Within DFT-PBEsol, zinc-blende AlAs (space group F-43m) (at 8 GPa) is found to have a theoretical band gap of 1.17 eV. Measurements on AlAs (F-43m) at ambient pressure find a band gap of 2.2 eV (298 K).
Within revPBE, CsNbF6 (space group R-3) (remark: doubtful) is found to have a mean electron effective mass of 7.07 m_e.
Rb (space group Im-3m) (+1.6% biaxial strain in the (111) plane) was studied in DFT-PBEsol, where its lattice constant a equals 5.613 Å, its density equals 1.606 g/cm³, its mean distance to the nearest neighbour equals 4.775 Å, its shortest distance from Rb to its first shell of neighbours equals 4.775 Å, its longest distance from Rb to its first shell of neighbours equals 4.889 Å and its strain normal to the (111) plane equals -1.064 %. Measurements on unstrained Rb (Im-3m) find a density of 1.529 g/cm³ (293 K). Measurements on unstrained Rb (bcc, Im-3m) find a = 5.63 Å.
ScPb$_3$S$_4$ (space group #221) was studied in PET-OMAD-S (machine-learned potential) (remark: doubtful: the cell and its end members may not have kept one structure), where its energy of mixing from ScS and PbS in the Fm-3m structure equals 163.9 meV/atom.
Within DFT-PBEsol, rock-salt LiCl (space group Fm-3m) is found to have a volume of 16.2 Å³/atom. In experiments on it, the volume is 17.00 Å³/atom (diffraction).
Within HSE06@PBE, RbO$_3$Br (space group #160) (+1% biaxial strain in the (0001) plane, other dimensions held) is found to have a theoretical band gap of 5.33 eV.
Zn$_2$STe (space group #115) was studied in DFT (LDA), where its theoretical band gap equals 0.85 eV. Experiment gives ZnS0.5Te0.5 (alloy) a band gap of 2.36 eV.
Within rSCAN, TiH2 (space group P42/mnm) (remark: doubtful: it includes the strain energy of another functional's geometry) is found to have an energy relative to the fluorite structure of 214.3 meV/atom.
TiNbMoAl$_5$ (space group #123) was studied in DFT-PBE, where its density of states within about 0.2 eV of the Fermi level equals 0.578 states/eV per atom.
Within PBE+D3, gallium phosphide (at 0.5 GPa) (remark: doubtful) is found to have a volume of 20.3 Å³/atom. In experiments on GaP (F-43m) at ambient pressure, the volume is 20.24 Å³/atom (diffraction).
Within PET-OMAD-S (machine-learned potential), Hf$_2$ZrC$_2$N (space group #156) is found to have a shear modulus (Hill average) of 163.0 GPa, a Young's modulus (Hill average) of 397.1 GPa, an elastic constant C11 of 443.1 GPa, an elastic constant C12 of 120.4 GPa, an elastic constant C13 of 142.0 GPa and an elastic constant C33 of 416.2 GPa.
Within DFT-PBEsol, MgZnO$_2$ (space group #115) (-1% biaxial strain in the (100) plane) is found to have a theoretical smallest direct gap of 1.919 eV. Experiment gives MgZnO2 (alloy, P63mc) a band gap of 4.5 eV (film).
Within DFT-PBEsol, InBN$_2$ (space group #115) is found to have a bulk modulus of 219 GPa.
rock-salt titanium carbide (space group #225) was studied in DFT-PBEsol, where its elastic constant C44 equals 174.0 GPa, its Poisson's ratio (Hill average) equals 0.212, its longitudinal speed of sound in a polycrystal equals 10.18 km/s, its transverse speed of sound in a polycrystal equals 6.155 km/s and its elastic Debye temperature equals 943.3 K. In the lab, it shows a C44 of 175 GPa (cubic, single crystal, 298 K), a Poisson's ratio of 0.19, a longitudinal speed of sound of 10.03 km/s (298 K), a transverse speed of sound of 6.1 km/s (ceramic, 96% dense, pulse-echo ultrasonic) and a Debye temperature of 923 K.
Within DFT-PBEsol, GaAlN$_2$ (space group #166) (remark: doubtful) is found to have a lattice thermal conductivity along the c axis at 300 K of 17.99 W/(m K).
Within RPBE+SOC, cubic niobium carbide is found to have a density of states within about 0.2 eV of the Fermi level of 0.358 states/eV per atom and a mean Fermi velocity of 8.158 10⁵ m/s.